| compound | space group | system | method | phonon frequency ω of the strongest Raman-active mode with 120 < ω < 400 cm⁻¹ [cm-1] | Raman scattering efficiency of the strongest peak in the 120–400 cm⁻¹ range [10⁻⁹ per cm and steradian] | combined scattering efficiency of all Raman peaks from 120 to 400 cm⁻¹ (longitudinal optical phonons omitted) [10⁻⁹ per cm and steradian] | area of the dominant Raman band in the 120–400 cm⁻¹ window normalised to the whole-spectrum area [%] | maximum zone-center phonon frequency without the nonanalytic correction [cm-1] | experiment |
|---|---|---|---|---|---|---|---|---|---|
| rhombohedral LiLaTi2O6 | #146 | window: 120 400 | DFT (PBEsol) | 274 | 1613.2 | 6381.5 | 19 | 814 | - |
| rhombohedral BaCN2 | #166 | window: 120 400 | DFT (PBEsol) | 212 | 990.7 | 990.7 | 87 | 1986 | BaCN2 (tetragonal, I4/mcm): highest zone-centre phonon = 1960 cm⁻¹ (powder, FT-IR) |
| orthorhombic Ba2SiSe3F2 | #62 | window: 120 400 | DFT (r2SCAN) | 212 | 313.1 | 915.7 | 27 | 495 | - |